Compound  Space group  System  Theory  Remark  Result  lab value
Sr₂PbSnO₆  I4/m, tetragonal  -  r²SCAN  -  mean electron mass 0.29 electron masses  -
ScTaO₄  P4̄m2, tetragonal  at 8 GPa  SCAN  -  calculated smallest direct gap 3.475 eV  -
cubic double perovskite ScPb₂SbO₆  -  -  MACE-MPA-0 (machine-learned potential)  without LO-TO splitting  top optical phonon 747 cm⁻¹  -
Nb₃Sn  Pm3̄m, cubic  -  PBEsol  -  energy of formation -0.13 eV per atom  NbSn0.3333 (alloy, Pm-3n): formation enthalpy = -21.59 kJ/mol (298 K, Knudsen effusion mass spectrometry at high temperature)
LiY₆Ag  P6̄m2, hexagonal  -  PBE  -  calculated band gap 0.00 eV  -
SrCuSnO₄  I4mm, tetragonal  -  PBEsol  -  calculated band gap 0.00 eV  -
HgMn₂SeTe₂  P3m1, trigonal  -  PBEsol  not the ground state  largest spin moment on one atom 4.313 μB  -
CoNi7Al8  Pmmm  -  PBE  -  lattice constant a 2.913 Å; lattice constant b 5.731 Å; lattice constant c 11.55 Å; density 5.906 g/cm³; mean distance to the nearest neighbour 2.497 Å; shortest distance from Ni to its first shell of neighbours 2.496 Å  -
InAuO  Cmme, orthorhombic  -  rSCAN  doubtful  density of states within about 0.2 eV of the Fermi level 0.078 states/eV per atom  -
W3MoO12  R-3  -  PBE  doubtful  hole mass (harmonic mean over directions) 1.913 m_e  -
Si₈C₇Ge  P3m1, trigonal  -  r²SCAN  -  density of states within about 0.4 eV of the Fermi level 0.096 states/eV per atom  -
Sr2TiMnO6  P4/mmm  +1.2% uniaxial strain along [110]  PBEsol  not the ground state  calculated band gap 0.00 eV  -
CsGaF4  I-4m2  -  LDA  -  hole mass (harmonic mean over directions) 4.707 m_e; shear modulus (Hill average) 10.93 GPa; Young's modulus (Hill average) 29.57 GPa; elastic constant C11 59.92 GPa; elastic constant C12 12.34 GPa  -
CsHgIBr₂  P4/mmm, tetragonal  -  PBE  -  density of states within about 0.2 eV of the Fermi level 0.165 states/eV per atom; shear modulus (Hill average) 7.73 GPa; Young's modulus (Hill average) 20.64 GPa; elastic constant C11 32.62 GPa; elastic constant C12 15.87 GPa; elastic constant C13 13.53 GPa  -
Sr₃NbRu₂O₉  Cmmm, orthorhombic  -2% biaxial strain in the (001) plane  revPBE  -  net moment 0.21 μB per atom  -
MgSnSeTe  R3m, rhombohedral  -  PET-OMat-S (machine-learned potential)  -  shear modulus (Hill average) 20.04 GPa; Young's modulus (Hill average) 51.54 GPa; elastic constant C11 70.02 GPa; elastic constant C12 30.59 GPa; elastic constant C13 24.60 GPa; elastic constant C33 62.75 GPa  -
Hf₂SiN₄  I4̄2d, tetragonal  +2.4% biaxial strain in the (001) plane  PBE0@PBE  -  calculated band gap 3.48 eV  -
Si₂CGe  R3m, rhombohedral  -  PBE  doubtful  lattice constant c 18.11 Å  -
Co2NiCu3  P-3m1  -  PBE  -  energy of formation 0.05 eV per atom  -
SiC  P3m1  +1% uniaxial strain along [0001]  GFN1-xTB (tight binding)  -  volume 11.4 Å³ per atom  unstrained SiC (R3m): volume = 10.33 Å³/atom (diffraction)
TiAl3-type TaGa₃  -  +1% biaxial strain in the (001) plane  LDA  -  density of states within about 0.2 eV of the Fermi level 0.194 states/eV per atom; energy relative to the unstrained cell 3.129 meV/atom; mean in-plane stress, positive in tension 3.386 GPa  -
MoSTe  Cm, monoclinic  +3% uniaxial strain along [001]  LDA  -  energy relative to the unstrained cell 7.977 meV/atom; uniaxial stress, positive in tension 3.943 GPa  -
Cs2Pt3S2Se2  Fmm2  -1.5% uniaxial strain along [100]  PBEsol  -  volume 27.4 Å³ per atom  -
Li3Ga  Fm-3m  -  PBE  -  volume 16.2 Å³ per atom  -
PtAu  P-6m2  -  revPBE  without LO-TO splitting  top optical phonon 161 cm⁻¹  -
Bi₂InGaO₆  P6̄m2, hexagonal  at 6 GPa  mBJ  -  calculated smallest direct gap 3.237 eV  -
NiPtAg₂Ru₄  P4/mmm, tetragonal  -  PET-OMat-S (machine-learned potential)  -  energy of formation 0.62 eV per atom  -
Cd2SSe  P-4m2  +1% uniaxial strain along [100]  PBEsol  -  energy relative to the unstrained cell 0.108 meV/atom; uniaxial stress, positive in tension 0.399 GPa  -
TiSnSi₂O₈  C2, monoclinic  -  LDA  doubtful: the cells may differ in a second way, such as a distortion that only some of them made, so their differences needn't come from the stated change  mean electron mass 0.98 electron masses  -
anatase TiO₂  -  -1.5% uniaxial strain along [001]  Buckingham (force field)  -  energy relative to the unstrained cell 1.355 meV/atom; uniaxial stress, positive in tension -2.574 GPa  -
BaCaSe₂  R3̄m, rhombohedral  at 6 GPa  PBE  -  calculated band gap 1.58 eV  -
NaCrMo₂O₈  C2/c, monoclinic  -  PBE+U  -  largest spin moment on one atom 2.900 μB  -